Compound  Space group  Case  Method  Remark  Result  measured
GdRu$_2$Si$_2$  I4/mmm  -  r2SCAN  -  D(E) averaged from about 0.4 eV below to about 0.4 eV above E$_F$ 0.468 states/eV per atom; spin polarization P close to the Fermi level -4.33 %; maximum local spin moment 6.832 Bohr magnetons  ordered moment = 6.98 μB (for Gd, at 5 K, by neutron diffraction, on a powder)
ordered Cd$_{0.8}$Hg$_{0.2}$Te  Cm  (010) facet, film 9.2 angstroms in thickness  WC  -  ionization potential 5.23 eV  -
HMnNiO3  Cmc21  Au substituting for Mn, 1 in 4  DD-RSH-CAM  -  calculated largest E$_g$ near the Fermi energy 4.017 eV; calculated energy gap between occupied and unoccupied states 4.017 eV; total spin moment per cell 4 Bohr magnetons; maximum local spin moment 3.577 Bohr magnetons  -
Co2AlSi2  P-3m1  -  SevenNet-l3i5 (machine-learned potential)  -  enthalpy of formation -0.57 eV atom⁻¹  -
SrPbSe$_2$  R$\bar{3}$m  -  HSE06  -  volume per atom 30.3 Å3/atom  -
Cd$_4$AsSe$_2$I  I$\bar{4}$2m  (100) facet, film 6.2 angstroms in thickness  PET-OMat-S+D3(BJ) (machine-learned potential)  -  surface energy per unit area 0.44 J/m2  -
FePt$_5$  P$\bar{6}$2m  Ni replacing Fe, site fraction 1/6  PBEsol  -  substitutional energy 0.71 eV  -
Pd2As3N  P21  -  r2SCAN  -  D(E) averaged from about 0.4 eV below to about 0.4 eV above E$_F$ 0.279 states/eV per atom; mixing energy relative to PdN$_2$ and PdAs$_2$ in the Pa$\bar{3}$ structure 215.6 meV atom⁻¹  -
Pb7Se3Te4  P1  neutral Te vacancy (site 3 of 4), 42-atom cell, from the pure elements  AM05  doubtful: it includes the strain energy of another functional's geometry  formation enthalpy 2.04 eV  -
Sr$_3$Rh$_2$Cu  R$\bar{3}$c  neutral vacant Rh site, 24-atom supercell, referenced to the pure elements  r2SCAN+rVV10  -  formation enthalpy 0.68 eV  -
ordered Sn$_{0.6}$Ge$_{0.4}$  F222  Sb replacing Sn (site 2 of 3), site fraction 1/18  SOGGA  doubtful: it includes the strain energy of another functional's geometry  substitutional energy 0.54 eV  -
NbPtPd$_4$  Cmmm  -  r2SCAN+rVV10+SOC  -  D(E) averaged from about 0.4 eV below to about 0.4 eV above E$_F$ 0.643 states/eV per atom  -